LDA gives Cs2Ag2TiTe4 (C222, #21) a computed smallest direct gap of 1.135 eV. DD-RSH-CAM predicts that PdSeO4 (palladium selenate) (C2/c, #15) has a computed smallest direct gap of 5.736 eV. rev-vdW-DF2 gives Ag3SF (R3) a computed smallest direct gap of 0.584 eV. HSE06 predicts that Al5As2P3 (R3m) (+0.75% biaxial strain in the (0001) plane) has a computed smallest direct gap of 2.937 eV, an energy relative to the unstrained cell of 1.401 meV/atom and a mean in-plane stress, positive in tension of 1.380 GPa. WC gives CaAg2Te2 (P-3m1) a computed smallest direct gap of 1.024 eV. HSE06 gives MgO (magnesium oxide) (+2% uniaxial strain along [001]) a computed smallest direct gap of 6.426 eV. Experimentally, unstrained MgO (Fm-3m) has a band gap of 7.8 eV. HSE06 predicts that CsRb2Au3Br6 (C2/m) has a computed smallest direct gap of 4.534 eV. LDA+U gives ilmenite-type zinc metagermanate (R-3, #148) (-2.4% biaxial strain in the (0001) plane) a computed smallest direct gap of 3.096 eV. HSE06 gives CsRbSr2P2 (P4mm, #99) a computed smallest direct gap of 1.917 eV. DD-RSH-CAM gives Cs2RbAsF6 (Fm-3m, #225) (-0.8% uniaxial strain along [110]) a computed smallest direct gap of 8.530 eV. LDA gives Cd3S2Se (Pmn21) a computed smallest direct gap of 0.547 eV. r2SCAN predicts that Mg4ZnCdO6 (C2/m) has a computed smallest direct gap of 3.281 eV. DSH gives CaPdO3 (P63mc, #186) a computed smallest direct gap of 4.926 eV. DD-RSH-CAM predicts that KBrF6 (R-3m) has a computed smallest direct gap of 7.959 eV. SOGGA11-X predicts that ZnTe (zinc telluride) (P6422, #181) has a computed smallest direct gap of 2.864 eV. In experiments on ZnTe (F-43m), the band gap is 2.39 eV (2 K). HSE06 gives YGe2TaO8 (I-4m2) a computed smallest direct gap of 5.609 eV and a hole mass (harmonic mean over directions) of 2.588 m_e. HSE06 gives Zn2CdS2Se (Cmc21, #36) a computed smallest direct gap of 2.600 eV. optB88-vdW gives AlAs (aluminum arsenide) (+3% uniaxial strain along [110]) a computed smallest direct gap of 1.546 eV. When unstrained AlAs (F-43m) is measured, the smallest direct gap is 3.02 eV (at room temperature). TASK gives Cd3Hg2Te5 (I-4m2, #119) a computed smallest direct gap of 0.876 eV. HSE06 gives PbSnTeSe (P21/m, #11) a computed smallest direct gap of 0.604 eV. HSE06 gives orthorhombic yttrium indium oxide (+0.75% shear strain between [001] and [010]) a computed smallest direct gap of 4.294 eV. revPBE0 predicts that Ta2O5 (tantalum pentoxide) (Cmmm, #65) (+5.4% shear strain between [100] and [010]) has a computed smallest direct gap of 5.231 eV. In experiments on unstrained Ta2O5 (Amm2), the band gap is 4.0 eV (powder, diffuse reflectance). HSE06 predicts that VIrSn (F-43m) has a computed smallest direct gap of 1.725 eV and a hole mass (harmonic mean over directions) of 0.749 m_e. HSE06 predicts that Rb2InBiI6 (R-3) has a computed smallest direct gap of 1.116 eV. DD-RSH-CAM predicts that RbKLi2Se2 (P4mm, #99) (-1.5% biaxial strain in the (110) plane) has a computed smallest direct gap of 4.508 eV. r2SCAN+D3(BJ) predicts that BTe (R-3m, #166) has a computed smallest direct gap of 2.698 eV. PBEsol0 predicts that SnC (tin carbide) (P3m1, #156) (+2.4% biaxial strain in the (0001) plane) has a computed smallest direct gap of 1.902 eV. PBEsol predicts that B3As2Sb (I-4m2, #119) (at 10 GPa) has a computed smallest direct gap of 0.732 eV. r2SCAN gives RbBaSb (P63/mmc, #194) a computed smallest direct gap of 1.023 eV. HSE06 gives Cs2AuCl (Cmcm, #63) a computed smallest direct gap of 0.944 eV. HSE06 predicts that CuAu-ordered GaAlN2 (at 10 GPa) has a computed smallest direct gap of 4.557 eV. r2SCAN+rVV10 gives Cs2TeBr4I2 (I4/mmm) a computed smallest direct gap of 2.083 eV.